Calculated properties

1. Ca1 Cu4 Ge4 La1 [C2/m, No. 12]: PBE+D3(BJ) near-Fermi-level density of states (DOS, window half-width ≈ 0.4 eV) 0.322 states/eV per atom
2. beta-Ga2O3 [C2/m], (100) surface, 11.9 Å film: PBEsol+D3(BJ) CBM depth below vacuum 4.93 eV [measured: electron affinity = 4 eV (single crystal, (100) face, photoemission spectroscopy)]
3. Co2 Ni3 Pt1 Si6 [Pm, No. 6], neutral nickel vacancy defect (site 2 of 3), 24-atom cell: BLYP near-Fermi-level density of states (DOS, window half-width ≈ 0.4 eV) 0.312 states/eV per atom
4. O6 Sn5 Zn1 [Pm, No. 6], freestanding sheet, 2 layers: r²SCAN+D3(BJ) cleaving energy 0.45 J/m²
5. H2 Mg4 O5 [P-3m1, No. 164], freestanding sheet, 2 layers: r²SCAN+rVV10 ionisation energy 3.88 eV
6. double perovskite Ba2CoWO6, copper on the cobalt site, 1 in 4: GGA-PBEsol ΔE_sub 0.77 eV
7. AlInGa2P3As [Pm]: GGA-PBE calculated largest gap near EF 1.064 eV, calculated energy gap between occupied and unoccupied states 1.064 eV
8. Al3 As4 In2 Sb1 [Cm, No. 8], neutral aluminum vacancy defect (site 1 of 3), 30-atom cell, from the pure elements: PET-OMat-S+D3(BJ) (machine-learned potential) formation enthalpy 3.46 eV
9. As2Te3 [C2/m], sheet, 2 layers: r²SCAN+D3(BJ) calculated direct gap Eg,dir 0.668 eV [measured: bulk As2Te3 (monoclinic, C2/m): band gap = 1.0 eV (0 K)]
10. B1 Pt2 [P6_3/mmc, No. 194]: GGA-PBEsol near-Fermi-level density of states (DOS, window half-width ≈ 0.4 eV) 0.504 states/eV per atom
11. Mo3 S1 Se5, freestanding sheet: HSE06@PBE calculated VBM–CBM gap 1.98 eV
12. Al3PAs2 [P3m1], (11-20) surface, 4.0 Å film: PBE+D3(BJ) (remark: doubtful: it includes the strain energy of another functional's geometry) γ_surf 0.82 J/m²